1. Hf3C2 (P63/mmc): DFT-r2SCAN volume 15 Å³/atom
2. tetragonal CuSr<sub>2</sub>O<sub>2</sub>Br<sub>2</sub> (No. 139): PBE+D3(BJ) volume 19 Å³/atom; vs measured: volume = 19.50 Å³/atom (diffraction)
3. hexagonal ordered Co<sub>2</sub>Si<sub>0.25</sub>Ge<sub>0.75</sub> (No. 187), at p = 2.5 GPa: PET-OMAD-S (machine-learned potential) volume 11 Å³/atom
4. trigonal V<sub>3</sub>S<sub>4</sub>Se<sub>2</sub> (No. 164), uniaxial [11-20] strain of +1.5%: PBE+D3(BJ) volume 17 Å³/atom
5. VFe2Si (Fm-3m): WC volume 11 Å³/atom; vs measured: volume = 11.15 Å³/atom (diffraction)
6. orthorhombic Al<sub>3</sub>Cu<sub>2</sub>Ir (No. 42), at p = 6 GPa: revPBE volume 14 Å³/atom
7. TiTaSi4 (F222), at 4 GPa: DFT-PBE volume 14 Å³/atom
8. CuSiO3 (Imm2): DFT-r2SCAN volume 9 Å³/atom; vs measured: CuSiO3 (R-3): volume = 15.50 Å³/atom (diffraction)
9. monoclinic AgNaO<sub>2</sub> (No. 12): PET-OMat-S (machine-learned potential) volume 14 Å³/atom
10. monoclinic Al<sub>3</sub>Ga<sub>3</sub>NP<sub>5</sub> (No. 8), uniaxial [010] strain of +1%: MACE-MPA-0+D3(BJ) (machine-learned potential) volume 19 Å³/atom
11. InGe (F-43m): SevenNet-0 (machine-learned potential) volume 30 Å³/atom
12. rhombohedral GaScO<sub>3</sub> (No. 155), (0001)-plane biaxial strain: +1%: DFT-PBE volume 11 Å³/atom
13. rhombohedral CdCaLi<sub>4</sub>Ge<sub>2</sub> (No. 166): SevenNet-0 (machine-learned potential) volume 18 Å³/atom
14. Si2Ni (Fm-3m): revPBE volume 14 Å³/atom; vs measured: volume = 13.17 Å³/atom (diffraction)
15. Ni2CuAl5 (Pm): DFT-PBE volume 14 Å³/atom
16. MoB-type tungsten monoboride: MACE-MPA-0 (machine-learned potential) volume 10 Å³/atom; vs measured: volume = 10.27 Å³/atom (diffraction)